crystal  space group  case  theory  result  measured
orthorhombic KScSn$_2$O$_6$  No. 38  -  DFT (PBEsol)  V/N 13.2 A^3/atom  -
akimotoite (MgSiO$_3$)  -  -  MACE-MPA-0 (machine-learned potential)  Voigt–Reuss–Hill shear modulus 116.6 GPa; VRH-averaged elastic modulus E 290.9 GPa; c$_{11}$ 412.1 GPa; c$_{12}$ 141.8 GPa; c$_{13}$ 74.75 GPa; c$_{33}$ 338.0 GPa  shear modulus 132 GPa (ilmenite, 298 K, Voigt-Reuss-Hill average), C11 472 GPa (ilmenite structure, 298 K), C12 168 GPa (ilmenite structure, 298 K), C13 70 GPa (ilmenite, single crystal), C33 382 GPa (ilmenite, single crystal); MgSiO3 (phase not stated): Young's modulus 90 GPa (ceramic)
stishovite (SiO$_2$)  No. 136  -  DFT (PBEsol)  compression modulus 291 GPa  bulk modulus 302 GPa (rutile-type (stishovite), ultrasonic interferometry)
anatase TiO$_2$  -  +1.2% biaxial strain parallel to (001)  DFT (PBE)  direction-averaged hole mass m$_h$ (harmonic mean) 1.448 m_e; strain energy E$_s$ 2.637 meV atom⁻¹; half-trace of the in-plane stress tensor (compression negative) 3.158 GPa  unstrained TiO2 (anatase, I41/amd): hole mass 0.8 m_e
TiLuAl2O6  P4/mmm  -  DFT (PBE)  ρ 6.351 g/cc; mean distance to the closest neighbouring atom 1.977 Å; unit cell dimension a 5.167 Å; cell parameter along the c axis 3.651 Å; avg. NN distance at the Ti site (12 neighbors) 2.580 Å  -
orthorhombic Li$_2$VSe$_2$  No. 42  -  DFT (PBEsol)  magnetic moment per atom 0.60 μ_B/atom  -
hexagonal SiC  No. 194  -  non-SCC DFTB (tight binding)  V/N 11.5 A^3/atom  SiC (24-layer polytype, R3m): volume 10.37 Å³/atom (diffraction)
cubic CsGeCl$_3$  No. 221  -  SCAN  CBM effective mass 0.17 m_e  -